Simulation summary

Q: What does rVV10 give for Br₈C₁₀N₂ (P2₁/c, #14) (under 1 GPa)?
A: The calculated smallest direct gap is 2.114 eV.

Q: What does B3PW91 give for C₂H₈ClNOSn (P1̄, #2)?
A: The calculated smallest direct gap is 5.329 eV.

Q: What does DD-r2SCANH give for HgZnO2 (R-3m) (-0.8% biaxial strain in the (10-10) plane) (remark: doubtful: a label or description may not fit the structure that was computed)?
A: The calculated smallest direct gap is 2.897 eV.

Task: estimate the HSE12s result for CdO₆Sr₂U (Fm3̄m, #225).
Answer: calculated smallest direct gap 4.135 eV

Q: What does GLLB-SC give for Be₂HgS₄Zn (Cm, #8)?
A: The calculated smallest direct gap is 3.073 eV.

Task: estimate the r2SCAN result for Cl₈Hg₂PdTl₂ (C2/m, #12).
Answer: calculated smallest direct gap 1.894 eV

Task: estimate the HSE06 result for CdZnSiO4 (P2/m).
Answer: calculated smallest direct gap 3.163 eV and median energy of optical transitions 11.87 eV

Task: estimate the HSE06+D3(BJ) result for C₁₀H₅ClO₃ (P1̄, #2) (under 4 GPa).
Answer: calculated smallest direct gap 3.824 eV

Task: estimate the HSE06 result for cubic pyrochlore calcium pyrotantalate (-0.5% axial strain in the [110] direction).
Answer: calculated smallest direct gap 3.763 eV, strain energy per atom 0.336 meV/atom and longitudinal stress in uniaxial tension (+) or compression (−) -1.400 GPa

Q: What does HSE06 give for Al₃AuO₆ (P1̄, #2) (under 6 GPa)?
A: The calculated smallest direct gap is 3.652 eV.

Q: What does M11 give for 2H-strontium nickelate?
A: The calculated smallest direct gap is 8.288 eV.

Task: estimate the r2SCAN result for Cs₂HgSe₂ (C2/m, #12).
Answer: calculated smallest direct gap 2.068 eV
As measured, Cs2HgSe2 (Pbam) has a band gap of 2.9 eV (powder, diffuse reflectance).

Task: estimate the sX-LDA result for As₃Be₄K (P4/mmm, #123).
Answer: calculated smallest direct gap 1.263 eV

Q: What does PBEsol give for ordered Sn₀.₂₅Ge₀.₇₅O₂ (C2/m, #12) (ε = +2% along [100], all other strain components zero)?
A: The calculated smallest direct gap is 1.025 eV.

Task: estimate the PBEsol+D3(BJ) result for SiO2 (P6222) (+1.2% uniaxial strain along [0001]).
Answer: calculated smallest direct gap 5.797 eV
In the lab, unstrained SiO2 (P42/mnm) shows an optical gap of 8.75 eV (single crystal, 290 K, optical absorption threshold).

Task: estimate the DSH+SOC result for gamma-tellurium dioxide (+1% axial strain in the [001] direction).
Answer: calculated smallest direct gap 5.451 eV and median energy of optical transitions 8.902 eV
When unstrained TeO2 (alpha-TeO2 (paratellurite), P41212) is measured, the smallest direct gap is 3.79 eV (powder, diffuse reflectance spectroscopy).

Q: What does HSE06 give for La4SnPbO10 (P2/m)?
A: The calculated smallest direct gap is 2.848 eV and the direction-averaged hole mass mh (harmonic mean) is 1.754 m_e.

Q: What does r2SCAN+D3(BJ) give for C₁₀H₈Br₂Cl₂N₂Pt (P1̄, #2)?
A: The calculated smallest direct gap is 2.320 eV.

Q: What does N12-SX give for BiO₆SbSr₂ (R3̄, #148)?
A: The calculated smallest direct gap is 4.267 eV.

Q: What does HSE06 give for rock-salt InN (Fm-3m)?
A: The calculated smallest direct gap is 1.796 eV.
As measured, InN (P63mc) has a band gap of 0.68 eV (300 K, direct).

Task: estimate the M05-2X result for C₇H₅Br₂NO₂ (P1̄, #2) (-1% axial strain in the [010] direction).
Answer: calculated smallest direct gap 6.498 eV

Task: estimate the GW (G0W0@r2SCAN) result for Hg₃Mg₂SSe₄ (R3m, #160).
Answer: calculated smallest direct gap 0.545 eV

Q: What does LDA (VWN) give for Al₂GaN₄Y (Cmmm, #65)?
A: The calculated smallest direct gap is 2.269 eV.

Task: estimate the HSE06 result for BaCuBi (P63/mmc).
Answer: calculated smallest direct gap 0.397 eV

Q: What does DD-r2SCANH give for C₂H₉N₁₁O₈ (C2/c, #15) (under 1 GPa)?
A: The calculated smallest direct gap is 6.342 eV.

Task: estimate the M05-2X result for Cl₉Cs₄I₃Pb₄ (Pm, #6) ((100) in-plane biaxial strain of +1%).
Answer: calculated smallest direct gap 5.966 eV

Q: What does B1WC give for BaFGeSc (P4/nmm, #129) (lattice parameters set to BaScSiF values)?
A: The calculated smallest direct gap is 1.615 eV.

Task: estimate the HISS result for C₄H₈N₂S₂ (C2/c, #15) (under 4 GPa).
Answer: calculated smallest direct gap 5.664 eV

Q: What does PBE0@PBE give for BaO₆SrZr₂ (Imm2, #44)?
A: The calculated smallest direct gap is 6.133 eV.

Q: What does HSE06 give for Ba₃O₉W₂ (R3̄m, #166) (under 1.5 GPa)?
A: The calculated smallest direct gap is 4.203 eV.

Task: estimate the sX-LDA result for Ag2ScInS4 (P2221).
Answer: calculated smallest direct gap 2.309 eV

Task: estimate the r2SCAN result for HfO₈Sn₃ (P422, #89).
Answer: calculated smallest direct gap 2.209 eV